Computed values

## ilmenite-type ZnSnO3 (space group R-3), Be substituting for Zn, 1 in 8
PBE0 results
calculated width of the largest electronic gap close to EF: 4.228 eV
calculated highest occupied to lowest unoccupied eigenvalue gap: 4.228 eV
expt.: undoped ZnSnO3 (R-3): optical gap = 3.7 eV (at an unstated temperature, by optical absorption)

## Zr5Ga3 (space group I4/mcm), (101) surface, 11.9 Å film
DFT-HSE06 results
remark: doubtful: it includes the strain energy of another functional's geometry
surface energy γ: 1.8 J/m²

## CaPb2Br6, neutral V_Pb in a sheet, periodic cell with 27 atoms
DFT-PBEsol results
conduction band minimum below the vacuum level: 6.5 eV

## Fe4Co3PtNi2 (space group P4mm), (110) surface, 4.0 Å film
DFT-HSE06 results
calculated VBM–CBM gap: 0.0 eV

## ScCu5Ga7 (space group Cm, no. 8), Zn_Ga (next to 4 Cu, 9 Ga and 1 Sc), substitution level 1/14
DFT-HSE06 results
ΔE_sub: 0.0 eV

## RuO3 (space group P6_322, no. 182)
DFT-HSE06 results
remark: doubtful: it includes the strain energy of another functional's geometry
formation enthalpy: -0.4 eV/atom

## LuZn2 (space group Imma, no. 74), (1 1 0)-oriented surface, t_film = 7.3 Å
DFT-PBEsol results
surface energy γ: 1.6 J/m²

## In3Al2P5 (space group Cm)
MVS results
calculated width of the largest electronic gap close to EF: 2.073 eV
calculated highest occupied to lowest unoccupied eigenvalue gap: 2.073 eV
expt.: In3Al2P5 (alloy, P63mc): band gap = 2.23 eV (nanostructure, 300 K, photoluminescence)

## Cu7Zn2, thin (10-10)-oriented layer, ~12 Å thick, outermost Cu replaced by Ni
DFT-PBEsol results
E_vac − EF: 4.8 eV

## Co3NiCu3 (space group Fmm2, no. 42)
DFT-PBEsol results
electronic density of states near the Fermi level (within about 0.4 eV): 0.923 states/eV per atom
degree of spin polarisation around EF: -56.29 %
highest spin magnetic moment among all atomic sites: 1.625 μB

## La4Zn2O (space group I4/mmm, no. 139)
MACE-MPA-0 (machine-learned potential) results
elastic constant C44: 19.34 GPa
Voigt-Reuss-Hill Poisson ratio ν_VRH: 0.320
longitudinal sound velocity vl (polycrystalline): 3.778 km s⁻¹
aggregate shear-wave velocity VS: 1.945 km s⁻¹
Debye temperature from elastic constants: 216.6 K

## Ti (space group R-3m, no. 166), (11-20)-oriented surface, t_film = 7.2 Å
optB86b-vdW results
remark: doubtful: it includes the strain energy of another functional's geometry
surface energy γ: 2.1 J/m²
expt.: Ti (P63/mmc): mean surface energy = 1.7 J/m²

## TaNbW2Se8 (space group P3m1, no. 156), neutral V_W (site 1 of 2), supercell size: 36 atoms, reference: pure elements
DFT-r2SCAN results
remark: doubtful: it includes the strain energy of another functional's geometry
defect formation energy: 4.9 eV

## MgV2Cl6 (space group C2/m, no. 12), neutral Vac_V, supercell size: 27 atoms, reference: pure elements
r²SCAN+D3(BJ) results
remark: not the ground state
defect formation energy: 2.2 eV

## TiNb2N3 (space group P-6m2, no. 187), (11-20)-oriented surface, t_film = 4.4 Å
DFT-r2SCAN results
E_vac − EF: 3.8 eV

## Ti2Ru3Sb2 (space group R3m), neutral Ti-on-Ru antisite (site 2 of 3), 28-atom cell
DFT-r2SCAN results
remark: doubtful: the moment doesn't fit the electron count, so bands are partly filled on this k-mesh
net magnetic moment of the simulation cell (spin only): 3.441 μB
highest spin magnetic moment among all atomic sites: 1.201 μB

## Mg3Ir2RhGa3 (space group P-62m, no. 189), (10-10)-oriented surface, t_film = 18.8 Å
DFT (LDA) results
remark: doubtful: it includes the strain energy of another functional's geometry
surface energy γ: 1.9 J/m²

## TiTaO4, (010) film, about 11 Å thick (on the ordered crystal's own axes)
DFT-HSE06 results
remark: doubtful
calculated VBM–CBM gap: 1.2 eV

## Pt5In, (010) film, about 8 Å thick ({110} on the underlying cubic axes), with Pd for the outermost Pt
DFT-PBEsol results
E_vac − EF: 4.8 eV

## Hf2RuAl3 (space group P6_3/mmc, no. 194), (10-10)-oriented surface, t_film = 13.6 Å
DFT-r2SCAN results
surface energy γ: 1.8 J/m²

## L12 Pt3Sn, Al_Sn, substitution level 1/8
DFT-HSE06 results
electronic density of states near the Fermi level (within about 0.4 eV): 0.286 states/eV per atom

## CaPbSn2Te2S2 (space group Imma)
DFT-r2SCAN results
remark: doubtful: the cell and its end members may not have kept one structure
CaPbSn2Te4–CaPbSn2S4 mixing energy (Imma endmembers as reference): 92.02 meV per atom

## InGa4Al3As8 (space group Pm, no. 6), Hg_Al (site 1 of 3), substitution level 1/6
DFT-r2SCAN results
ΔE_sub: 2.1 eV

## InGa6As7 (space group R3, no. 146), Sb_As (site 2 of 3), substitution level 1/14
DFT-r2SCAN results
ΔE_sub: 0.7 eV